Calculated properties

1. tantalum disulfide (R3̄m, rhombohedral), uniaxial strain ∥ [112̄0]: +3.6%: r2SCAN+D3(BJ) cell volume per atom 19.9 Å³ per atom [experiment: unstrained TaS2 (Fmm2): volume = 35.06 Å³/atom (diffraction)]
2. face-centered cubic niobium: MACE-MPA-0 (machine-learned potential) cell volume per atom 18.8 Å³ per atom [experiment: Nb (Im-3m): volume = 18.07 Å³/atom (diffraction)]
3. Mo₂NiPt (Pmm2, orthorhombic), at a pressure of 6 GPa: PBEsol cell volume per atom 13.6 Å³ per atom
4. Mn3Co2Ni7 (Pmmm), -0.75% uniaxial strain along [100]: PBEsol cell volume per atom 10.6 Å³ per atom
5. CeNi (Pm-3m): r2SCAN cell volume per atom 19.4 Å³ per atom
6. ordered W₀.₇₅Mo₀.₂₅O₃ (I4mm, tetragonal), (110) in-plane biaxial strain of +1%: r2SCAN cell volume per atom 14.2 Å³ per atom
7. PdGa₂F₈ (C2/m, monoclinic): rev-vdW-DF2 cell volume per atom 12.1 Å³ per atom
8. CdBeZn₂S₄ (I4̄2m, tetragonal): PBEsol cell volume per atom 19.0 Å³ per atom
9. Ti₄MnMoNi₂ (P4/mmm, tetragonal): PBEsol cell volume per atom 13.6 Å³ per atom
10. SnWO₅ (C2, monoclinic), uniaxial strain ∥ [010]: +2%: r2SCAN cell volume per atom 12.0 Å³ per atom
11. Ta6W5Nb (Immm), -1% biaxial strain in the (001) plane: HSE06 cell volume per atom 16.8 Å³ per atom
12. Ag2HfSO6 (R3): PBEsol cell volume per atom 12.1 Å³ per atom
13. CsRbK2Ca4Sb4 (I4mm): r2SCAN cell volume per atom 41.1 Å³ per atom
14. Zr₅VC₆ (C2/m, monoclinic), (001) in-plane biaxial strain of -2.25%: PET-OMat-S (machine-learned potential) cell volume per atom 12.0 Å³ per atom
15. Zr₄ZnC₂Bi (P6̄m2, hexagonal), (101̄0) in-plane biaxial strain of -2%: r2SCAN cell volume per atom 17.5 Å³ per atom
16. Zr₃TaIn₂C₂ (P3m1, trigonal): HSE06 cell volume per atom 17.4 Å³ per atom
17. CaLaIn₄ (F4̄3m, cubic): LDA cell volume per atom 25.5 Å³ per atom
18. V₄Pd₄AgAu₃ (C2, monoclinic), (001) in-plane biaxial strain of -1%: r2SCAN (remark: doubtful) cell volume per atom 15.2 Å³ per atom
19. fluorite-type AuIn₂, (110) in-plane biaxial strain of -1.5%: HSE06 cell volume per atom 23.5 Å³ per atom [experiment: unstrained AuIn2 (Fm-3m): volume = 22.91 Å³/atom (diffraction)]
20. FeIr₃ (Pm3̄m, cubic): PBEsol (remark: not the ground state; doubtful) cell volume per atom 13.1 Å³ per atom
21. MoSi₄C₅ (R3m, rhombohedral), (0001) in-plane biaxial strain of -0.5%: PBEsol cell volume per atom 10.7 Å³ per atom
22. Ca₄Se₃ (R3̄m, rhombohedral), (112̄0) in-plane biaxial strain of +0.5%: PBEsol cell volume per atom 28.2 Å³ per atom
23. V₂W₂Mo₃ (C2/m, monoclinic): r2SCAN cell volume per atom 15.1 Å³ per atom
24. Ca2RuO4 (Cmce), at 8 GPa: PBEsol (remark: doubtful) cell volume per atom 11.6 Å³ per atom [experiment: Ca2RuO4 (Pbca) at ambient pressure: volume = 12.69 Å³/atom (diffraction)]
25. NbW₃SSe₇ (P3m1, trigonal), at a pressure of 4.5 GPa: r2SCAN+D3(BJ) cell volume per atom 19.1 Å³ per atom
26. HfSn2Se6 (R-3), +2% biaxial strain in the (0001) plane: rev-vdW-DF2 cell volume per atom 26.5 Å³ per atom
27. KLaAs (Imm2, orthorhombic), at a pressure of 6 GPa: r2SCAN cell volume per atom 27.6 Å³ per atom
28. chromium(II) oxide (P4₂/mmc, tetragonal), (001) in-plane biaxial strain of -0.8%: MACE-MPA-0 (machine-learned potential) (remark: doubtful: it relaxed to a cell whose proportions differ from the given one's by over 8%) cell volume per atom 12.8 Å³ per atom
29. NiPtAl₁₂ (P1̄, triclinic): PET-MAD-S 1.6 (machine-learned potential) cell volume per atom 15.0 Å³ per atom
30. YZnIn (P6₃/mmc, hexagonal): PET-MAD-S 1.6 (machine-learned potential) cell volume per atom 22.5 Å³ per atom
31. Ag₂FeCuP₂O₈ (P4̄, tetragonal), uniaxial strain ∥ [001]: -1.5%: HSE06 (remark: doubtful: it relaxed to a cell whose proportions differ from the given one's by over 8%) cell volume per atom 14.0 Å³ per atom
32. GdCuO₂ (R3̄m, rhombohedral): PBEsol cell volume per atom 15.7 Å³ per atom